{"compound": "TaNbB (tantalum niobium boride)", "space_group": "Cmcm", "method": "r2SCAN+rVV10", "magnetization M [μB per atom]": 0.00}
{"compound": "intermetallic Sc5Co2In4", "space_group": "Pbam", "method": "DFT-r2SCAN", "magnetization M [μB per atom]": 0.00}
{"compound": "mullite-type Bi2Fe4O9", "method": "r2SCAN+U", "magnetization M [μB per atom]": 0.00}
{"compound": "Ba2Cu2CoO2S2", "space_group": "I4/mmm", "method": "DFT-r2SCAN", "magnetization M [μB per atom]": 0.00}
{"compound": "trirutile CuTa2O6", "method": "DFT-r2SCAN", "magnetization M [μB per atom]": 0.00}
{"compound": "Rb3MgH5 (rubidium magnesium hydride)", "space_group": "I4/mcm", "method": "DFT-r2SCAN", "magnetization M [μB per atom]": 0.00}
{"compound": "ordered LiMg0.5Cd0.5P", "space_group": "P-4m2", "method": "DFT-HSE06", "magnetization M [μB per atom]": 0.00}
{"compound": "Sr2Ga2S5 (strontium gallium sulfide)", "space_group": "P-3m1", "method": "rev-vdW-DF2", "magnetization M [μB per atom]": 0.00}
{"compound": "BeHCl", "space_group": "Cmc21", "method": "r2SCAN+rVV10", "magnetization M [μB per atom]": 0.00}
{"compound": "intermetallic Ca2Rh2Al", "space_group": "C2/c", "method": "DFT-r2SCAN", "magnetization M [μB per atom]": 0.00}
{"compound": "SrCu2As2 (strontium copper arsenide)", "space_group": "I4/mmm", "method": "DFT-r2SCAN", "magnetization M [μB per atom]": 0.00}
{"compound": "KWSbO6", "space_group": "Ima2", "method": "DFT-r2SCAN", "magnetization M [μB per atom]": 0.00}
{"compound": "intermetallic Co2HfAl", "space_group": "Fm-3m", "experiment": "saturation moment per atom 0.205 μB", "method": "DFT-r2SCAN", "magnetization M [μB per atom]": 0.00}
{"compound": "Cu2HgSnTe3S", "space_group": "Cm", "method": "DFT-r2SCAN", "magnetization M [μB per atom]": 0.00}
{"compound": "LuCuAs2 (lutetium copper arsenide)", "space_group": "P4/nmm", "method": "DFT-r2SCAN", "magnetization M [μB per atom]": 0.00}
{"compound": "L21 Ni2TiIn", "method": "DFT-r2SCAN", "magnetization M [μB per atom]": 0.00}
{"compound": "Pr2PdGa7", "space_group": "P-4m2", "method": "DFT-r2SCAN", "remark": "4f moments left out", "magnetization M [μB per atom]": 0.00}
{"compound": "CaSb2Te4", "space_group": "R-3m", "method": "HSE06+D3", "magnetization M [μB per atom]": 0.00}
{"compound": "Cu2CdO4 (copper cadmium oxide)", "space_group": "I4_1/amd", "method": "r2SCAN+U", "magnetization M [μB per atom]": 0.00}
{"compound": "La2CoO4", "space_group": "P42/ncm", "method": "DFT-r2SCAN", "magnetization M [μB per atom]": 0.00}
{"compound": "HgTeSe2", "space_group": "P4_2/ncm", "method": "r2SCAN+rVV10", "magnetization M [μB per atom]": 0.00}
{"compound": "ZnAlON", "space_group": "P3m1", "method": "DFT-r2SCAN", "magnetization M [μB per atom]": 0.00}
{"compound": "Pd7Se4 (palladium selenide)", "space_group": "P2_12_12", "method": "DFT-r2SCAN", "magnetization M [μB per atom]": 0.00}
{"compound": "Sc2AlTi2N3 (scandium aluminum titanium nitride)", "space_group": "P6_3/mmc", "method": "DFT-r2SCAN", "remark": "the magnetic order is undecided", "magnetization M [μB per atom]": 0.07}
{"compound": "Cu2Cr3TiSe8 (copper chromium titanium selenide)", "space_group": "R-3m", "method": "DFT-r2SCAN", "remark": "the magnetic order is undecided", "magnetization M [μB per atom]": 0.60}
{"compound": "SrIn2O4 (strontium indium oxide)", "space_group": "Pnma", "method": "DFT-r2SCAN", "magnetization M [μB per atom]": 0.00}
{"compound": "Cr2Te3", "space_group": "P-31c", "experiment": "net moment 0.8 μB/atom (from magnetisation measurements)", "method": "DFT-r2SCAN", "magnetization M [μB per atom]": 1.21}
{"compound": "Cr5Se8 (chromium selenide)", "space_group": "C2/m", "method": "DFT-r2SCAN", "magnetization M [μB per atom]": 1.08}
{"compound": "tetragonal AgInSe2", "method": "DFT-r2SCAN", "magnetization M [μB per atom]": 0.00}
{"compound": "delafossite AgScO2", "space_group": "R-3m", "method": "DFT-HSE06", "magnetization M [μB per atom]": 0.00}
{"compound": "Al2O3", "space_group": "Pbcn", "method": "DFT-r2SCAN", "magnetization M [μB per atom]": 0.00}
{"compound": "KInSe2", "space_group": "Fdd2", "method": "HSE06+D3", "magnetization M [μB per atom]": 0.00}